Calculated properties

formula  symmetry  case  functional  remark  result  observed
monoclinic LiCr3O2F6  #14  -  r²SCAN  -  largest spin moment on one atom 2.860 μB  -
orthorhombic TiSiO4  #65  +1% biaxial strain in the (010) plane  PBE  -  volume 9.5 Å³/atom  -
rhombohedral In5Sn  #155  +2% biaxial strain in the (0001) plane, other dimensions held  PBE+SOC  doubtful  energy relative to the unstrained cell 4.816 meV/atom  -
PtPd2Ni3Si3  Amm2  -0.8% biaxial strain in the (010) plane  PBE  -  density of states within about 0.2 eV of the Fermi level 0.249 states/eV per atom; energy relative to the unstrained cell 1.024 meV/atom; mean in-plane stress, positive in tension -1.721 GPa  -
diamond-structure Si  -  at 1.5 GPa  MACE-MPA-0 (machine-learned potential)  -  volume 20.1 Å³/atom  Si (Fd-3m) at ambient pressure: volume 20.02 Å³/atom (diffraction)
rhombohedral ordered K0.5Li0.5TaO3  #155  -  rSCAN  -  mean electron effective mass 0.49 m_e  -
orthorhombic ordered TiPtGe0.5Si0.5  #31  -  rSCAN  doubtful: it includes the strain energy of another functional's geometry  formation energy -0.96 eV/atom  -
TiVTe4  -  sheet  PBE  doubtful: it includes the strain energy of another functional's geometry  formation energy -0.48 eV/atom  -
tetragonal ordered Ba0.5Ca0.5TiO3  #123  +1.5% biaxial strain in the (001) plane  rigid-ion Morse (force field)  -  volume 12.3 Å³/atom  -
α-ZrSi  Pnma  -  PBEsol  -  longest distance from Zr to its first shell of neighbours 2.904 Å  -
trigonal ordered Sc0.5In0.5N  #156  -  SevenNet-0 (machine-learned potential)  -  elastic constant C44 42.29 GPa  -
rhombohedral NdC3O6H3  #160  -  PBEsol  -  lattice constant a 10.55 Å; lattice constant c 4.026 Å; density 3.582 g/cm³; mean distance to the nearest neighbour 1.286 Å  a = 10.592, c = 4.064 Å (296 K, diffraction)
Ga4Se3S  P3m1  -  PBE0@PBE  -  calculated smallest direct gap 2.428 eV  -
Fe2STe  -  sheet  PBEsol  doubtful: a missing or small moment may come from starting with too little spin, or none  work function 4.34 eV  -
monoclinic Sr2MnSeO6  #12  -  r²SCAN  -  net magnetic moment 0.00 μB/atom  -
vacancy-ordered double perovskite K2SnBr6  #225  -  AM05  doubtful  hole mass (harmonic mean over directions) 1.111 m_e  -
monoclinic ordered Mg0.25Zn0.75O  #8  +1.8% shear strain between [010] and [100]  HSE06@PBE  -  calculated smallest direct gap 3.107 eV  Mg0.25Zn0.75O (alloy, wurtzite, P63mc): band gap 3.8 eV (film, 300 K, optical absorption)
monoclinic ordered NbW0.5Mo0.5S4  #8  -3% uniaxial strain along [001]  LDA  -  energy relative to the unstrained cell 10.26 meV/atom; uniaxial stress, positive in tension -6.366 GPa  -
w-BN  P63mc  -  PET-OMat-S (machine-learned potential)  without LO-TO splitting  highest zone-center phonon frequency 1109 cm-1  BN (hexagonal, AA' stacking, P63/mmc): highest zone-centre phonon 1366 cm⁻¹ (Raman spectroscopy)
PtS2  -  freestanding sheet  PBE  -  electron affinity 4.57 eV  -
monoclinic Pd2CuAg  #12  -  PBE  -  bulk modulus 140 GPa  -
tetragonal ordered Ba0.5Ca0.5CdO2  #123  -  MACE-MPA-0 (machine-learned potential)  without LO-TO splitting  highest zone-center phonon frequency 510 cm-1  -
monoclinic HfSi7C8  #6  -  PBEsol  -  bulk modulus 206 GPa  -
Na6AsPO8  P23  at 2.5 GPa  RPBE  -  mean electron effective mass 0.49 m_e  -
monoclinic ordered Hf0.5Zr0.5O2  #7  -  SevenNet-0 (machine-learned potential)  -  volume 11.5 Å³/atom  -
hexagonal WP  #186  -  rev-vdW-DF2  -  volume 16.3 Å³/atom  WP (Pnma): volume 14.39 Å³/atom (diffraction)
beta-Mg3As2  P-3m1  -  PBE  -  calculated smallest direct gap 0.793 eV  Mg3As2 (cubic, Ia-3): band gap 2.6 eV
cubic ordered Cs0.25Rb0.75H  #221  +1.5% uniaxial strain along [110]  PBE  -  calculated band gap 2.48 eV  -
cubic LiNiAl2  #225  at 8 GPa  LDA  -  lowest optical phonon at the zone centre (negative if imaginary) 255.9 cm⁻¹  -
hydrophilite (CaCl2)  -  -2.4% biaxial strain in the (010) plane  PBE  -  static dielectric constant 7.1  unstrained CaCl2 (deformed rutile, Pnnm): static permittivity 10.5
orthorhombic ScTaO4  #36  -  LDA  doubtful  mean electron effective mass 2.12 m_e  -
trigonal LaYO3  #156  -  PBE  doubtful  mean distance to the nearest neighbour 2.333 Å; mean distance from the Y site to its 4 nearest neighbours 2.241 Å  -